First-principles data

Crystal & Symmetry & System & Functional & Remark & EA [eV] & measured \\
\hline
HfSiC$_{2}$(11$\bar{2}$0) & R3m & 8.2 Å thick layer & PBE & - & 3.0 & - \\
HfZrS2Se2 & Cm & sheet, 1 layer & r²SCAN & doubtful & 5.1 & - \\
wurtzite mercury telluride(10$\bar{1}$0) & P6$_{3}$mc & 12.0 Å thick layer & PBEsol+D3 & - & 4.1 & HgTe (F-43m): electron affinity = 5.5 eV \\
ZnSnN2 & R3m & (11-20) surface, 3.4 Å film & PBE & - & 4.5 & - \\
ilmenite cadmium titanate(10$\bar{1}$1) & R$\bar{3}$ & 4.3 Å thick layer & revPBE & - & 2.9 & - \\
rhombohedral boron nitride & - & 2D slab, 2 ML & r²SCAN & doubtful & 0.9 & BN (cubic, F-43m): electron affinity = -0.3 eV \\
In$_{2}$Al$_{3}$As$_{5}$(100) & Imm2 & 8.3 Å thick layer & LDA & - & 4.2 & - \\
GaN (gallium nitride) & - & (10$\bar{1}$0) face, 11.2 Å thick layer & MS2 & - & 4.2 & electron affinity = 4.06 eV ((10-10) face, scanning tunnelling spectroscopy in vacuum) \\